zinc-blende CdSe | DD-r2SCANH | calculated band-gap energy 1.5 eV; vs observed: band gap 1.7 eV (zincblende, 300 K)
Al2 In3 N1 P4 (R3m) | HSE06 | calculated band-gap energy 0.4 eV
Au1 Cu1 Ge1 S4 Zn1 (I4̄) | HSE06 | calculated band-gap energy 1.5 eV
In1 S4 Sb1 Zn1 (Imma) | DD-r2SCANH | calculated band-gap energy 1.0 eV
Ge1 Mg1 N2 (I4̄2d), (110) in-plane biaxial strain of -3.6% | PBEsol | calculated band-gap energy 2.8 eV; vs observed: Ge1 Mg1 N2 (Pna21): band gap 4.28 eV (film, optical transmittance)
Nb1 Ru6 Si4 W1 (I4/mmm), at 6 GPa | HISS | calculated band-gap energy 0.0 eV
Cd2 Hg1 S4 Zn1 (R3m), uniaxial strain ∥ [11̄00]: +1% | evGW0@r2SCAN | calculated band-gap energy 1.5 eV
Cu1 Pd1 Rh1 Zr1 (Pmmm), with the lattice vectors of ZrRhPdAu | HSE06 | calculated band-gap energy 0.0 eV
In2 Li2 S3 Se1 (C2) | r2SCANh | calculated band-gap energy 3.1 eV
Al2 Ga1 Zr1 (P4/mmm), with the lattice vectors of ZrZn₂Ga | HSE12s | calculated band-gap energy 0.0 eV
Si4 Ta1 Ti1 (C2/m) | PBEsol+DMFT | calculated band-gap energy 0.0 eV
Al2 As1 P1 (P4̄m2) | LDA | calculated band-gap energy 1.1 eV
Sc2Se (P-3m1) | r2SCAN | calculated band-gap energy 0.0 eV
Zr2PtPd (Cmmm), on the lattice of Ti2PtPd | LDA | calculated band-gap energy 0.0 eV
Ag1 Te2 Y1 (P4̄2₁m) | evGW0@r2SCAN | calculated band-gap energy 1.7 eV
Al4 As4 Ga1 Sb1 (I4̄m2) | r2SCAN | calculated band-gap energy 1.3 eV
Ga2 S1 Se1 (P3m1), uniaxial strain ∥ [11̄00]: +1.5%, transverse dimensions constant | HSE06+D3(BJ) | calculated band-gap energy 1.9 eV
As1 Cl1 Se1 (P2₁/m) | HSE06+D3(BJ) | calculated band-gap energy 1.4 eV
Al1 Pd2 Sr1 Ti1 (I4̄m2) | LDA | calculated band-gap energy 0.0 eV
C1 F1 O3 Y1 (P6̄2m) | HSE06 | calculated band-gap energy 6.6 eV
In2 N5 Sc2 Y1 (Imm2) | HISS+SOC | calculated band-gap energy 2.9 eV
Al3 Nb1 Rh2 (P4/mmm), (001) biaxial strain, ε_∥ = +2%, ε_⊥ = 0 | r2SCAN+rVV10 | calculated band-gap energy 0.0 eV
Ag1 B1 C4 N4 (P4̄3m), uniaxial strain ∥ [111]: +2.25%, transverse dimensions constant | LDA | calculated band-gap energy 4.2 eV
Cd1 Pb1 Se4 Sn2 (P2/m), uniaxial strain ∥ [100]: -0.75% | PBEsol | calculated band-gap energy 0.0 eV